First-principles data

[r2SCAN+rVV10] AlCuS4Zn2 (space group I-42m): shear modulus = 36 GPa, Young's modulus = 96 GPa
[r2SCAN+rVV10] Sr5V3O12F (space group P63/m): net moment = 0.00 μB per atom
[DFT-r2SCAN] Ti3Tc2Cd (space group P4/mmm), (103) surface, slab: large: adsorption energy of F by r2SCAN = -2.636 eV
[derived from the study of a defect (r2SCAN, against HSE06's band edges), and from the study of self-trapping (r2SCAN, with the carrier's self-interaction removed)] strontium orthoborate (space group R-3c): cost of replacing a hole by a proton = -0.54 eV
[r2SCAN+rVV10] In2Yb (space group P63/mmc), (10-10) face: work function = 4.50 eV
[DFT-r2SCAN] Ca2Ir2O7 (space group Fd-3m): calculated band gap = 0.00 eV
[DFT-r2SCAN] La2MoN3 (space group Immm): energy of formation = -1.28 eV per atom
[DFT-r2SCAN] Al9Co3Nd2 (space group Cmcm), V_Co (q = 0) center (remark: 4f moments left out): change of the net moment by a vacancy = 0.00 μB
[r2SCANh] BiSc3Nb4(PO4)8(SO4)4 (space group P1): calculated band gap = 3.90 eV
[DFT-r2SCAN] sodium triniobate (space group Pmmn): density = 4.18 g/cm³, energy above competing phases = 23 meV/atom, cohesive energy = 6.42 eV/atom
[DFT-r2SCAN] CuMgO7V2 (space group Cc): largest atomic moment = 0.67 μB, magnetisation = 0.00 T, lead of parallel spins over the best other order = -6 meV per magnetic atom
[DFT-r2SCAN] HgMg2Te3 (space group Cmc21): energy of formation = -0.76 eV per atom
[r2SCAN+rVV10] AsGaTe (space group Pnma), (001) face: surface energy = 0.17 J/m²
[B3LYP] Al8BeCu8S32Zn15 (space group I-4): calculated band gap = 3.20 eV
[DFT-r2SCAN] Ti3Si (space group P42/n), (100) surface: surface energy = 2.08 J/m²
[DFT-r2SCAN] Hg3Te4Zn (space group I-42m): net moment = 0.00 μB per atom
[r2SCAN+rVV10, against HSE06's band edges] realgar (arsenic(II) sulfide) (space group P21/c), N_S center: defect's acceptor level, above the valence-band top = 0.68 eV, defect's deepest level, from the nearer band edge = 0.68 eV
[r2SCAN+U] m-zirconium oxide: density = 5.78 g/cm³, energy above competing phases = -373 meV/atom [lab value: density 5.7 g/cm³ (monoclinic, given as specific gravity)]
[r2SCAN+U+rVV10] Cl4FeNa2 (space group Pbam): largest atomic moment = 3.60 μB, magnetisation = 0.00 T, lead of parallel spins over the best other order = -1 meV per magnetic atom
[a Pourbaix diagram (r2SCAN, with tabulated energies of ions and oxides)] As4In2MgSn (space group I-42m), pH: 7: driving force to decompose in water at pH 7 and 1.23 V = 4.79 eV per atom, share of its atoms other than O and H that dissolve or leave as gas at pH 7 and 1.23 V = 38 %, volume of the solids with oxygen that it turns into at pH 7 and 1.23 V, over its own = 1.3
[r2SCANh] Ag16Ca7CuSe16 (space group Cm): energy of formation = -0.91 eV per atom
[the study of a defect (r2SCAN+rVV10, against HSE06's band edges, with one trapped carrier's self-interaction removed)] CdSe3Zn2 (space group Cc), Ag_Cd center: defect's formation energy in mid-gap, under the growth that favours it = 0.33 eV, defect's formation energy in mid-gap on its cheapest site, under the growth that favours it = 0.33 eV
[the study of a defect (r2SCAN, against HSE06's band edges)] cotunnite hafnium dioxide, Co_Hf center: defect's formation energy in mid-gap, under the growth that favours it = 1.21 eV
[DFT-HSE06] pyrochlore praseodymium zirconate (remark: without spin-orbit coupling): complexity factor of the electrons in HSE06 = 0.9, electron mass in HSE06, in the lightest direction = 0.78 mₑ, electron mass in HSE06, in the heaviest direction = 0.78 mₑ, least vertical distance from the electrons' band to the next, near its edge, in HSE06 = 0.87 eV, assured complexity factor of the electrons in HSE06 = 0.9, assured density-of-states mass of the electrons in HSE06 = 0.74 mₑ